Calculated properties

BaSe3 (P4/mbm) by rev-vdW-DF2 -> compression modulus 45 GPa
As5BGa3In (Cm) by LDA (remark: doubtful: the gap is so narrow that the bands may be inverted) -> effective mass of electrons 0.04 mₑ
ZnHfO3 (R-3) by r2SCAN+D3(BJ) (remark: doubtful: it includes the strain energy of another functional's geometry) -> formation enthalpy -2.84 eV per atom
AgGa2NaTe4 (I-4) by PET-OMat-S (machine-learned potential) -> atomic volume 33.5 Å^3/atom
AlFe4Ga3Ge4 (I4mm) by HSE06 -> compression modulus 150 GPa
HfMoS2Te2 (P-6m2) by rev-vdW-DF2 -> formation enthalpy -0.92 eV per atom
NbO4Y (C2/m) by N12-SX (remark: doubtful: it includes the strain energy of another functional's geometry) -> structural energy difference relative to the I41/a form 73.05 meV atom⁻¹
FeIr3 (P4/mmm), under biaxial strain of +0.75% in the (001) plane by PBEsol -> theoretical energy gap 0.00 eV
Cu2PdTi3 (P4/mmm) by HSE06 (remark: doubtful: it includes the strain energy of another functional's geometry) -> formation enthalpy -0.13 eV per atom
antiferrodistortive O3SrTi by DD-r2SCANH -> theoretical energy gap 3.82 eV; vs experimental value: band gap 3.26 eV (perovskite, single crystal, 3 K, optical absorption)
CaO5Sn2 (C2/c) by PBEsol -> orientationally averaged effective hole mass (harmonic average) 2.138 mₑ
Ag6S6Te (R-3m) by PBEsol (remark: without LO-TO splitting) -> highest optical phonon frequency at Γ 326 1/cm
FePd (I4_1/amd) by MEAM (force field) -> atomic volume 13.6 Å^3/atom
SSeSr2 (P4/mmm) by r²SCAN -> orientation-averaged phonon thermal conductivity at 300 K 8.361 W/mK, basal-plane (⊥ c) lattice thermal conductivity at T = 300 K 8.583 W/mK, lattice thermal conductivity κ_L along c at 300 K 7.917 W/mK, directionally averaged lattice thermal conductivity at 300 K without isotope scattering 8.533 W/mK
GeLa4O14Si3 (Pm), with the lattice vectors of Y4Si3GeO14 by PBEsol -> lowest zone-center optical phonon frequency (negative if imaginary) 39.28 1/cm, direction-averaged optical dielectric constant 3.622, n_∞ (orientational average) 1.903
Pt2RhZn4 (I4/mmm) by PBEsol -> lowest zone-center optical phonon frequency (negative if imaginary) 29.65 1/cm, 300 K lattice-scattering resistivity in the basal plane 13.11 μΩ·cm, ρ_ph(300 K) along c 4.880 μΩ·cm, EPC constant λ 0.247, 300 K electron mean free path 17.05 nm
Al5PtTaTi (Pmm2) by PET-OMat-S (machine-learned potential) -> atomic volume 15.8 Å^3/atom
BiCo2GaNb2 (I-42d) by PET-OMat-S (machine-learned potential) -> Voigt–Reuss–Hill shear modulus 68.28 GPa, Hill Young's modulus E_H 177.3 GPa, C11 265.3 GPa, C12 89.84 GPa, C13 86.62 GPa, C33 261.1 GPa
Mo4Nb2PtRu (Pmmm) by HSE06 -> theoretical energy gap 0.00 eV
Al3B2P3Sb2 (R3m) by rMS-RPBEl (remark: doubtful: it includes the strain energy of another functional's geometry) -> formation enthalpy -0.05 eV per atom
ZrVCSi (P-3m1) by rVV10 -> density of states N(E) averaged over approximately E_F ± 0.2 eV 0.449 states/eV per atom
MgO4Zn3 (Cmmm) by RS-DDH -> theoretical E_g (direct) 3.486 eV; vs experimental value: MgO4Zn3 (alloy, P63mc): band gap 3.83 eV (film, optical absorption)
GeHfTi (Ima2) by LDA -> theoretical energy gap 0.00 eV
stannite-type Cu2GeHgS4 by LDA -> formation enthalpy -0.45 eV per atom